Calculated properties

We ran MACE-MPA-0 (machine-learned potential) on tetragonal Na2BaNBr in P4/mmm, #123 (+1% biaxial strain in the (110) plane) and found that its strain energy per atom is 1.061 meV per atom and its mean in-plane stress σ∥ (positive = tensile) is 0.630 GPa.
When HfGeSi2O8 in I-4m2 is calculated with GGA-PBE, the directional harmonic mean hole mass ⟨1/mh*⟩⁻¹ is 2.103 m₀.
We ran GGA-PBEsol on monoclinic Mg2CdZn3O6 in Cm, #8 and found that its shortest Cd–neighbor distance in the first coordination shell is 2.143 angstrom and its longest Cd bond length in the first coordination shell is 2.164 angstrom.
We ran r2SCAN meta-GGA on tetragonal chromium tantalate in I41md, #109 (+2.4% biaxial strain in the (110) plane) and found that its magnetization M is 0.5 μ_B/atom.
We ran MACE-MPA-0 (machine-learned potential) on rhombohedral InAl3O6 in R3, #146 (remark: without LO-TO splitting) and found that its highest phonon wavenumber at q = 0 (without LO–TO splitting) is 692 cm-1.
When orthorhombic ZrTaNb2N4 in Pmm2, #25 (-2% biaxial strain in the (001) plane) is calculated with r2SCAN meta-GGA, the DOS near EF (about ±0.2 eV) is 0.319 states/eV per atom, the strain energy per atom is 18.79 meV per atom and the mean in-plane stress σ∥ (positive = tensile) is -13.96 GPa.
We ran GGA-PBEsol on trigonal GaB3As4 in P3m1, #156 and found that its formation enthalpy is 0.1 eV/atom.
When Y5GaN6 in P-6m2 is calculated with r2SCAN meta-GGA, the directional harmonic mean hole mass ⟨1/mh*⟩⁻¹ is 0.352 m₀.
When orthorhombic LiH2N in Pccn, #56 is calculated with HSE06@PBE, the theoretical Eg (direct) is 4.625 eV.
We ran CHGNet 0.3.0 (machine-learned potential) on orthorhombic Hf2Ti3N5 in Immm, #71 (+1.6% biaxial strain in the (001) plane, other dimensions held) and found that its strain energy per atom is 7.725 meV per atom and its mean in-plane stress σ∥ (positive = tensile) is 7.232 GPa.
We ran HSEsol on a sheet of V2S3Se (+1% biaxial strain in its plane) (remark: doubtful: this k-mesh is coarse for a metal) and found that its electron affinity (EA) is 5.6 eV.
When monoclinic MgCd2HgTe4 in Cm, #8 (+2.4% uniaxial strain along [001], other dimensions held) is calculated with WC, the conduction-band effective mass is 0.06 m₀.
We ran r2SCAN+D3(BJ) on trigonal ZrPtS2Se2 in P-3m1, #164 (+2.25% shear strain between [1-100] and [11-20]) and found that its DOS near EF (about ±0.4 eV) is 0.108 states/eV per atom.
When NaCl-type hafnium carbide (-1% biaxial strain in the (001) plane) is calculated with r2SCAN meta-GGA, the DOS near EF (about ±0.2 eV) is 0.120 states/eV per atom.
When HgTe in F-43m is calculated with GGA-PBEsol, the bulk modulus is 42 GPa. In the lab, it shows a bulk modulus of 43 GPa (zincblende).
We ran GGA-PBE on hexagonal barium zirconium selenide in P63/mmc, #194 (at 2 GPa) and found that its lattice parameter a is 7.114 angstrom, its lattice parameter c is 6.324 angstrom, its density ρ is 5.577 g/cm3, its mean nearest-neighbour (NN) spacing is 2.857 angstrom, its shortest Ba–neighbor distance in the first coordination shell is 3.559 angstrom and its longest Ba bond length in the first coordination shell is 3.710 angstrom.
We ran GGA-PBEsol on SnCdSeTe in Pmm2 (remark: without LO-TO splitting) and found that its highest phonon wavenumber at q = 0 (without LO–TO splitting) is 140 cm-1.
We ran r2SCAN+rVV10 on Ga3PSb2 in Imm2 (-1.2% biaxial strain in the (010) plane) and found that its strain energy per atom is 3.494 meV per atom and its mean in-plane stress σ∥ (positive = tensile) is -1.743 GPa.
When 4H-silicon carbide is calculated with HSE06 hybrid DFT, the theoretical energy gap is 3.3 eV. In the lab, it shows a band gap of 3.26 eV (4H polytype).
We ran r2SCAN meta-GGA on zincblende SiGe and found that its Voigt–Reuss–Hill shear modulus is 63.33 GPa, its Young's modulus (Voigt–Reuss–Hill average) is 152.5 GPa, its c11 is 149.5 GPa, its c12 is 54.04 GPa and its c44 is 76.53 GPa.
We ran GGA-PBEsol on ZrO2 in P42/nmc (remark: without LO-TO splitting) and found that its highest phonon wavenumber at q = 0 (without LO–TO splitting) is 642 cm-1. Experiment gives it a highest zone-centre phonon of 648 cm⁻¹ (tetragonal, powder, Raman spectroscopy).
When B20 RuGe is calculated with r2SCAN meta-GGA, the lattice parameter a is 4.857 angstrom, the density ρ is 10.07 g/cm3, the mean nearest-neighbour (NN) spacing is 2.451 angstrom, the shortest Ru–neighbor distance in the first coordination shell is 2.451 angstrom and the longest Ru bond length in the first coordination shell is 2.475 angstrom. In the lab, it shows a = 4.846 Å (FeSi type, x-ray diffraction).
We ran PET-OMat-S (machine-learned potential) on cubic KCaWNbO6 in F-43m, #216 and found that its volume per atom is 13 Å³ per atom.
We ran PW91 on HgZnSe2 in P3m1 (+1.2% uniaxial strain along [1-100]) and found that its strain energy per atom is 0.395 meV per atom and its σ_uniaxial (tensile > 0) is 0.445 GPa.